DFT results

[DFT (r2SCAN)] lutetium zinc gallium oxide LuZnGaO4 in P2/m, (001)-oriented surface: IP = 6.66 eV
[DFT (LDA)] titanium tungsten nitride Ti2W5N8 in Cmmm: formation energy from the elements = -0.78 eV/atom
[r²SCAN+U+rVV10] iron oxide Fe15O16 in P-1: max. atomic moment = 3.62 μ_B, J_s = 0.00 T, FM stabilisation energy against the most favourable competing order = -77 meV per magnetic atom
[hybrid DFT (HSE06)] As2 Ge2 Te5 in P63mc: calculated band gap = 0.00 eV
[DFT (r2SCAN)] zirconium tin oxide ZrSnO4 in P2/c: average surface energy γ_avg of the Wulff particle = 1.39 J m⁻², area fraction of the dominant facet family in the Wulff shape = 31 %, degree of flatness of the equilibrium particle shape = 1.07, elongation of the Wulff shape = 1.06, ECS sphericity = 0.93, formation energy E_f of 5 nm NPs = -2.629 eV/atom
[DFT (r2SCAN)] beryllium molybdenum nitride BeMoN2 in R3m: average volume per atom = 8.8 Å³/atom
[r²SCAN+rVV10] Bi8 Br12 O8 Pd1 in C2/m: B_0 = 43 GPa
[DFT (r2SCAN)] Ga4Sn3Ta3S20 in P1, (001) surface: γ_surf = 0.03 J m⁻²
[r²SCAN+U] As1 Cs8 Mo3 O16 in P-1, no spin: mass per unit volume = 4.31 g/cc
[DFT (r2SCAN)] titanium ruthenium antimonide Ti5Ru6Sb3 in R3m: formation energy from the elements = -0.68 eV/atom
[RPBE] stannite Cu2HgSnSe4 in I-42m, (001)-oriented surface: ΔE_H (RPBE) = 0.77 eV, ΔE_CO* (RPBE) = -0.36 eV, energy of adsorption of H minus that of CO using the Hammer–Hansen–Nørskov revised PBE (RPBE) functional = 1.14 eV
[DFT (r2SCAN)] CaY6Nb6O18 in R-3, neutral Nb vacancy, Nb-rich: formation energy = 3.65 eV
[DFT (r2SCAN)] Au4 Co2 Mn5 Rh2 Si1 in Cmmm: net magnetic moment μ = 0.00 μ_B/atom
[DD-r²SCANH with spin-orbit coupling] CaLu2ZrS6 in C2/m: calculated band gap = 2.83 eV
[DFT (r2SCAN)] lanthanum palladium telluride La5PdTe4 in I4/m: average volume per atom = 33.3 Å³/atom
[DFT (r2SCAN)] CaPtGa2 intermetallic in Cmcm, (010)-oriented surface: γ_surf = 0.90 J m⁻²
[r²SCAN+rVV10] iridium indium antimonide IrIn31Sb32 in Cm: mass per unit volume = 5.77 g/cc, E_coh per atom = 2.97 eV/atom, DOS at E_F = 0.081 per eV per atom
[DFT (r2SCAN)] B6 Ba2 Ca1 O12 in R-3: formation energy from the elements = -2.92 eV/atom
[DFT (r2SCAN)] B2 Ge1 Hf2 in P63/mmc, (10-12)-oriented surface: γ_surf = 2.30 J m⁻²
[DFT (r2SCAN)] calcium lead zirconium oxide Ca2PbZrO6 in P21/c, (110)-oriented surface: γ_surf = 1.25 J m⁻²
[r²SCAN+rVV10] Al1 As3 Hg1 Si1 in C222, (301)-oriented surface: γ_surf = 0.69 J m⁻²
[r²SCAN+rVV10] B33 ZrCo: G = 42 GPa, Young's modulus (Y) = 115 GPa; vs experiment: ZrCo (Pm-3m): shear modulus 49.2 GPa (polycrystal, 296 K, ultrasonic), Young's modulus 132 GPa (polycrystal, 296 K, ultrasonic)
[DFT (r2SCAN)] Ir4Si in Cmmm: average volume per atom = 14.6 Å³/atom
[DFT (r2SCAN)] Ir2Cu3 intermetallic in R-3m: net magnetic moment μ = 0.00 μ_B/atom
[G₀W₀@r²SCAN] Ruddlesden-Popper Ba2SnO4 in I4/mmm, start: r²SCAN: minimum direct G0W0 band gap (r2SCAN starting point) = 5.16 eV, offset of the smallest direct gap above the band gap in G0W0 starting from r2SCAN = 0.38 eV
[hybrid DFT (HSE06)] Ca1 Ge1 O3 in R-3: calculated direct band gap = 6.15 eV
[DFT (r2SCAN)] Ba1 La1 Mg1 O6 Ru1 in I-4: calculated band gap = 1.19 eV
[hybrid DFT (HSE06)] Lu2WO6 in P2/c: calculated direct band gap = 4.75 eV, calculated E_g (with SOC) = 4.66 eV
[DFT (r2SCAN)] LiTa4Os5 intermetallic in C2/m, (10-1)-oriented surface: work function φ = 4.17 eV
[DFT (r2SCAN)] B6 Hf4 In2 N2 Pb1 Ti3 in P3m1: mass per unit volume = 9.64 g/cc, energy relative to the most stable decomposition products = 53 meV atom⁻¹, DOS at E_F = 0.26 per eV per atom
[r²SCAN+rVV10] ScGeSe3 in R-3: mass per unit volume = 4.74 g/cc, energy relative to the most stable decomposition products = 12 meV atom⁻¹, E_coh per atom = 4.39 eV/atom
[DD-r²SCANH with spin-orbit coupling] As1 O10 Ta3 in P1: calculated band gap = 4.85 eV